Formula; Symmetry; System; Method; Volume [Å³ per atom]; measured
cubic CsCaBr₃; -; -; SCAN; 37; -
rock-salt TiC; Fm3̄m; at 6 GPa; GFN1-xTB (tight binding); 10; TiC (Fm-3m) at ambient pressure: volume 10.13 Å³/atom (diffraction)
monoclinic BaMg₂Sb₂; C2/m; -; PET-OMAD-S (machine-learned potential); 32; BaMg2Sb2 (P-3m1): volume 31.92 Å³/atom (diffraction)
fluorite CdF₂; Fm3̄m; at 3 GPa; GGA-PBEsol; 13; CdF2 (Fm-3m) at ambient pressure: volume 13.03 Å³/atom (diffraction)
rock-salt YAs; -; -; PET-OMat-S (machine-learned potential); 25; volume 24.21 Å³/atom (diffraction)
hexagonal YGa₂; P6/mmm; -; PET-OMAD-S (machine-learned potential); 20; volume 21.05 Å³/atom (diffraction)
ceria (CeO₂); -; +1% uniaxial strain along [111]; SevenNet-0 (machine-learned potential); 14; unstrained CeO2 (Fm-3m): volume 13.19 Å³/atom (295 K, diffraction)
YScAlN3; P3m1; -; DFT-LDA; 11; -